Computed values

1. rock-salt MgO: revTPSS rigidity modulus μ of the isotropic aggregate 127 GPa, isotropic Young's modulus 301 GPa, isotropic transverse contraction ratio 0.182, elastic stiffness coefficient c11 296 GPa, elastic stiffness coefficient c12 88.4 GPa, elastic stiffness coefficient c13 88.4 GPa; vs expt.: shear modulus 130.8 GPa (periclase, single crystal, 298 K, Hill average from single-crystal moduli), Young's modulus 310 GPa (NaCl type, polycrystal), Poisson's ratio 0.18 (295 K, Voigt-Reuss-Hill average of measured elastic constants), C11 289 GPa (single crystal, 293 K), C12 93 GPa (periclase, single crystal, 298 K, adiabatic)
2. GdVO4 (I41/amd): revPBE rigidity modulus μ of the isotropic aggregate 42.9 GPa, isotropic Young's modulus 114 GPa, isotropic transverse contraction ratio 0.326, elastic stiffness coefficient c11 187 GPa, elastic stiffness coefficient c12 35.8 GPa, elastic stiffness coefficient c13 74.0 GPa